Formula & Space group & Case & Method & Remark & Result & expt. \\
\hline
SnGe2 & P-3m1 & +0.5% biaxial strain in the (0001) plane & BEEF-vdW & - & average volume per atom 28.9 Å³/atom & - \\
stannite Cu2ZnGeSe4 & I-42m & +2% biaxial strain in the (001) plane & MACE-MPA-0 (machine-learned potential) & without LO-TO splitting & highest Γ-point phonon frequency 237 cm-1 & - \\
kagome iron germanide & - & under uniaxial strain of -3.6% in the [1$\bar{1}$00] direction & r2SCAN+rVV10 & - & magnetic moment 1.06 μB/atom & unstrained FeGe (cubic B20, P213): saturation moment per atom 0.5 μB \\
PdTiZn$_2$ & F$\bar{4}$3m, no. 216 & - & PBEsol & - & bulk resistivity at room temperature 50.4 μΩ·cm & - \\
C$_3$Si$_2$ & Imm2, no. 44 & - & PBEsol & - & average volume per atom 9.4 Å³/atom & - \\
Ba$_2$CuSi & R3m, no. 160 & using the Ba$_2$PtSi cell parameters & PBEsol & - & calculated bandgap energy 0.00 eV & - \\
CoAl5 & P4/mmm & - & HSE06 & doubtful: it includes the strain energy of another functional's geometry & formation energy from the elements -0.13 eV atom⁻¹ & - \\
ordered BCl$_{0.5}$Br$_{2.5}$ & Pm, no. 6 & - & r2SCAN & doubtful & harmonic mean of the directional hole effective masses 2.981 mₑ & - \\
CdSe$_2$Sn$_2$Te & P3m1, no. 156 & +3% equibiaxial strain in (0001) & r2SCAN & without LO-TO splitting & highest Γ-point phonon frequency 142 cm-1 & - \\
CaHfNbIr2 & I-4m2 & - & vdW-DF-C09 & - & average volume per atom 20.8 Å³/atom & - \\
As$_5$Ga$_6$Sb & P$\bar{4}$m2, no. 115 & - & HSE06 & - & calculated bandgap energy 1.02 eV & - \\
BiBr$_6$MgTl & P312, no. 149 & - & AM05 & - & average volume per atom 34.6 Å³/atom & - \\
InAlWO6 & P-31c & +2% biaxial strain in the (0001) plane & r2SCAN+D3(BJ)-ATM & - & static dielectric constant ε$_0$ 24.1 & - \\
BrMgSbTe$_2$ & C2/m, no. 12 & using the MgSbSe$_2$Br cell parameters & HSE06 & - & lowest ω$_{opt}$(Γ) (< 0 if imaginary) 40.31 cm-1 & - \\
AsCsLiNa & R3m, no. 160 & - & HSE06 & - & length of lattice vector a 4.768 Å; c-axis lattice parameter 19.99 Å; density ρ 3.009 g/cm3; mean NN distance 2.981 Å & - \\
bismuth tungstate & Aea2, no. 41 & under uniaxial strain of -1.5% in the [010] direction & r2SCAN & without LO-TO splitting & highest Γ-point phonon frequency 989 cm-1 & unstrained Bi2WO6 (orthorhombic Aurivillius, Pca21): highest zone-centre phonon 816 cm⁻¹ (powder, 300 K, Raman) \\